{"formula": "CaBe2Ge2-type CeNi2As2", "case": "(100) surface, slab thickness = 8.3 Å", "xc": "DFT-PBEsol", "surface energy [J/m²]": 1.16}
{"formula": "intermetallic Ti5In4Al", "sg": "P4/mmm", "xc": "HSEsol", "density of states within about 0.2 eV of the Fermi level [states/eV per atom]": 0.497}
{"formula": "Ba2AgZn3In4", "sg": "P-4m2", "xc": "BEEF-vdW", "density of states within about 0.4 eV of the Fermi level [states/eV per atom]": 0.550}
{"formula": "MgTi2C", "sg": "P63/mmc", "case": "neutral Mg vacancy, 32-atom cell, from the pure elements", "xc": "DFT-HSE06", "remark": "doubtful: it includes the strain energy of another functional's geometry", "defect formation energy [eV]": 1.78}
{"formula": "intermetallic TiMnPd6", "sg": "P4/mmm", "case": "neutral Ti vacancy, periodic cell with 32 atoms", "xc": "GAM", "density of states within about 0.4 eV of the Fermi level [states/eV per atom]": 0.863, "spin polarisation near the Fermi level [%]": -1.80, "net spin moment of the cell [μB]": 18.25, "largest spin moment on one atom [μB]": 4.164}
{"formula": "intermetallic LaYPt2", "sg": "Amm2", "xc": "r2SCAN-L", "remark": "doubtful: it includes the strain energy of another functional's geometry", "energy of formation [eV per atom]": -1.27}
{"formula": "Ca2GeP2", "sg": "Cmc21", "case": "neutral interstitial P, periodic cell with 30 atoms", "xc": "DFT-HSE06", "calculated widest gap near the Fermi level [eV]": 0.691, "calculated gap between filled and empty levels [eV]": 0.000}
{"formula": "Ti4CSb2", "sg": "I4/mmm", "case": "(001) surface, slab thickness = 21.0 Å", "xc": "DFT-PBEsol", "density of states within about 0.2 eV of the Fermi level [states/eV per atom]": 0.945}
{"formula": "copper tin sulfide (Cu2SnS3)", "sg": "Cmc21", "case": "(100) surface, slab thickness = 5.7 Å", "xc": "MS1", "calculated band gap [eV]": 1.06}
{"formula": "PtNi3O6", "sg": "R3", "case": "neutral Pt-on-Ni antisite (site 1 of 3), 40-atom cell", "xc": "EV93", "net spin moment of the cell [μB]": 0.004, "largest spin moment on one atom [μB]": 1.446}
{"formula": "B4PAs2Sb", "sg": "R3m", "xc": "PET-MAD-S 1.6 (machine-learned potential)", "volume [Å³ per atom]": 14.3}
{"formula": "potassium lithium sulfide (KLiS)", "case": "film, in (100) orientation,, thickness of about 13 Å, with substitution of the outermost K by Rb", "xc": "HISS+SOC", "electron affinity [eV]": 1.06}
{"formula": "intermetallic BaAu2", "sg": "I41/amd", "xc": "DFT-HSE06", "remark": "doubtful: it includes the strain energy of another functional's geometry", "energy of formation [eV per atom]": -0.70}
{"formula": "LaRuRhSiP", "sg": "C2", "xc": "SOGGA", "volume [Å³ per atom]": 16.5}
{"formula": "hexagonal ZnTe", "sg": "P63mc", "case": "substitutional Ca on the Zn site, 1/18 substitution", "xc": "M05", "calculated widest gap near the Fermi level [eV]": 3.137, "calculated gap between filled and empty levels [eV]": 3.137, "measured": "ZnTe (P63mc): band gap 2.3 eV (nanostructure, micro-photoluminescence of single nanowires at room temperature)"}
{"formula": "InGa7As3Sb5", "sg": "Pm", "case": "neutral Ga vacancy (site 4 of 7), periodic cell with 32 atoms", "xc": "DFT-r2SCAN", "mean outward shift of the defect site's first shell of neighbours [Å]": -0.491, "largest shift of a host atom [Å]": 2.120}
{"formula": "intermetallic Mg4In3Ga", "sg": "P4/mmm", "xc": "DFT-PBEsol", "volume [Å³ per atom]": 21.5}
{"formula": "ZnCdSiF8", "sg": "Cm", "xc": "DFT (LDA)", "remark": "doubtful: it includes the strain energy of another functional's geometry", "energy of formation [eV per atom]": -2.79}
{"formula": "scandium rhodium cobalt boride (ScRh2CoB)", "sg": "P4/mmm", "case": "substitutional Mn on the Rh site, 1/12 substitution", "xc": "DFT (LDA)", "remark": "doubtful: it includes the strain energy of another functional's geometry", "substitution energy [eV]": 1.28}
{"formula": "intermetallic MnFe2Ni", "sg": "P-6m2", "case": "(11-20) surface, slab thickness = 4.9 Å", "xc": "DFT-PBEsol", "remark": "doubtful: the cells may differ in a second way, such as a distortion that only some of them made, so their differences needn't come from the stated change", "net moment [μB per atom]": 2.07}
{"formula": "intermetallic Mg5In", "sg": "Cmmm", "case": "neutral Mg-on-In antisite defect, indium-rich, 36 atoms/cell", "xc": "DFT (LDA)", "remark": "doubtful: it includes the strain energy of another functional's geometry", "defect formation energy [eV]": 0.48}
{"formula": "zinc tungsten oxide (Zn2WO4)", "sg": "C2/c", "xc": "WC", "calculated smallest direct gap [eV]": 1.263}
{"formula": "intermetallic Np2Rh2In", "sg": "P4/mbm", "case": "(100) surface, slab thickness = 11.2 Å", "xc": "DFT-PBEsol", "density of states within about 0.2 eV of the Fermi level [states/eV per atom]": 2.737, "spin polarisation near the Fermi level [%]": 76.02, "largest spin moment on one atom [μB]": 3.417}
{"formula": "intermetallic WNi6Ga", "sg": "P4/mmm", "case": "substitutional Si on the Ga site, 1/4 substitution", "xc": "DFT-HSE06", "substitution energy [eV]": -0.06}